beta-HfNBr (R-3m): calculated and measured properties

Lattice constant c. Experiment gives 29.294 Å (single crystal, single-crystal X-ray diffraction). Calculations give 29.2 Å with PBE+D3(BJ) and 29.34 Å with r2SCAN+D3(BJ).

Lattice constant a. Measurements give 3.61 Å (single crystal, single-crystal X-ray diffraction). Calculations give 3.604 Å with r2SCAN+D3(BJ) and 3.599 Å with PBE+D3(BJ).